Computed values

Compound; Space group; System; experimental value; Theory; Remark; Result
CoTiSi; Pnma, orthorhombic; uniaxial strain ε = +1% along [100]; -; DFT (r2SCAN); -; "reflectance at 589 nm 55.39 %; refractive index at 589 nm 3.710; extinction coefficient at 589 nm 3.329; refractive index at 193 nm 1.716; extinction coefficient at 193 nm 1.869"
C6H6B2F2O4; P-1, triclinic; -; -; r²SCAN+D4; -; electron effective mass 1.20 m_e
LuAuO2; R-3m; -; -; AK13; -; electron effective mass 0.65 m_e
Pt3OsY2Si4; P-4m2, tetragonal; under biaxial strain of +2.4% in the (001) plane; -; DFT (r2SCAN); -; "density of states within about 0.2 eV of the Fermi level 0.282 states/eV per atom; energy relative to the unstrained cell 16.11 meV/atom; mean in-plane stress, positive in tension 6.232 GPa"
TiSe2; P6_3mc, hexagonal; under biaxial strain of -2% in the (0001) plane; unstrained TiSe2 (1T, normal (undistorted) phase, P-3m1): band gap 0.08 eV (single crystal, ARPES); HSE06+D3(BJ); -; calculated band gap 0.00 eV
SnZr4S10; C2/m, monoclinic; -; -; r²SCAN+D3(BJ); -; volume 22.9 Å³/atom
α-GeS; -; -; refractive index 3.267 (at 589 nm); hybrid DFT (HSE06); -; "onset of strong absorption (10 per μm) 2.572 eV; reflectance at 589 nm 32.88 %; refractive index at 589 nm 3.688; refractive index at 193 nm 2.118; extinction coefficient at 193 nm 2.755"
Zn8SeTe7; Pmm2, orthorhombic; -; -; DFT (LDA); doubtful: it includes the strain energy of another functional's geometry; formation energy -0.41 eV/atom
hexagonal close-packed Ta; -; -; -; optB88-vdW; doubtful: it includes the strain energy of another functional's geometry; energy relative to the Cccm structure 177.6 meV/atom
Cu3Pt2Co; Pmmm, orthorhombic; under biaxial strain of +0.5% in the (001) plane; -; PBEsol+DMFT; -; "largest lasting moment of a d shell in the paramagnet 1.386 μB; largest instantaneous moment of a d shell 1.812 μB; mass enhancement of the quasiparticles 2.469"
SnGe5S2Se4; C2/m, monoclinic; -; -; PET-MAD-S 1.6 (machine-learned potential); -; "shear modulus (Hill average) 26.63 GPa; Young's modulus (Hill average) 64.63 GPa; Poisson's ratio (Hill average) 0.214; longitudinal speed of sound in a polycrystal 3.789 km/s; transverse speed of sound in a polycrystal 2.287 km/s; elastic Debye temperature 263.1 K"
Li2CdSiSe3Te; Cm; -; -; hybrid DFT (HSE06); -; calculated band gap 2.34 eV
Ni9ScLa2; R-3m, rhombohedral; keeping the La2YNi9 lattice; -; DFT (PBEsol); -; density of states within about 0.4 eV of the Fermi level 1.002 states/eV per atom
ZnMnZr2; P4/mmm, tetragonal; at 7.5 GPa; -; N12-SX; -; "density of states within about 0.2 eV of the Fermi level 0.531 states/eV per atom; mean Fermi velocity 5.113 10⁵ m/s"
CuBa2P2; Cmc2_1, orthorhombic; -; -; DFT (r2SCAN); -; "lattice constant a 4.135 Å; lattice constant b 17.95 Å; lattice constant c 7.937 Å; density 4.510 g/cm³; mean distance to the nearest neighbour 2.667 Å; shortest distance from P to its first shell of neighbours 2.281 Å"
Mo2Se3Te; Pm, monoclinic; -; Mo2Se3Te (alloy, P63/mmc): optical gap 1.42 eV (1 layer, photoluminescence peak); rVV10; -; calculated band gap 0.00 eV
rhodochrosite (MnCO3); R-3c; -1% uniaxial strain along [0001]; unstrained MnCO3 (calcite, R-3c): ordered moment 5 μB (for Mn); DFT (LDA); -; largest spin moment on one atom 4.501 μB
Zn2SbV3O8; R-3m, rhombohedral; -; -; DFT (r2SCAN); not the ground state; magnetic moment 0.43 μB/atom
BiLaKCsTe4; P2/m, monoclinic; -; -; r²SCAN+D3(BJ); -; hole mass (harmonic mean over directions) 0.585 m_e
MoTaTi2Se8; Cm, monoclinic; -; -; r²SCAN+rVV10; -; calculated band gap 0.00 eV
alpha-V2O5; Pmmn, orthorhombic; -; -; DFT (PBEsol); -; hole mass (harmonic mean over directions) 2.902 m_e
FeRh4La2As3; P-4m2, tetragonal; -; -; MACE-MPA-0 (machine-learned potential); -; lowest optical phonon at the zone centre (negative if imaginary) 63.70 cm⁻¹
Mg4Sb2N; I4/mmm; -; -; hybrid DFT (HSE06); -; density of states within about 0.2 eV of the Fermi level 0.283 states/eV per atom
SrPbHf2O6; Imm2; -; -; MACE-MPA-0 (machine-learned potential); -; volume 14.1 Å³/atom
CdSr2SeO6; Fm-3m, cubic; -; -; DFT (r2SCAN); -; bulk modulus 140 GPa
Cu2Cs3I; P4/mmm, tetragonal; -; -; MACE-MPA-0+D3(BJ) (machine-learned potential); -; volume 41.9 Å³/atom
graphite (C); P6_3/mmc, hexagonal; uniaxial strain ∥ [1-100]: +1.5%, transverse dimensions constant; unstrained C (graphite, P63/mmc): refractive index 2.5 (at 589 nm); mTASK; -; "reflectance at 589 nm 25.71 %; refractive index at 589 nm 2.358; extinction coefficient at 589 nm 1.192; refractive index at 193 nm 0.789; extinction coefficient at 193 nm 0.974"
GaInLu2C2O2; P3m1, trigonal; -; -; DFT (PBEsol); -; formation energy -1.26 eV/atom
Ge8S3Se4Te; P4/mmm, tetragonal; -; -; DFT (r2SCAN); -; volume 21.8 Å³/atom
Ru4Fe5Si3; Imm2, orthorhombic; -; -; optPBE-vdW; -; magnetic moment 1.03 μB/atom
CH3Cl3Sn; Pnma, orthorhombic; -; -; r²SCAN+D3(BJ); doubtful; hole mass (harmonic mean over directions) 1.425 m_e
Zr2BiN; P63/mmc; on the lattice of Zr2InN; -; AM05; -; density of states within about 0.2 eV of the Fermi level 0.518 states/eV per atom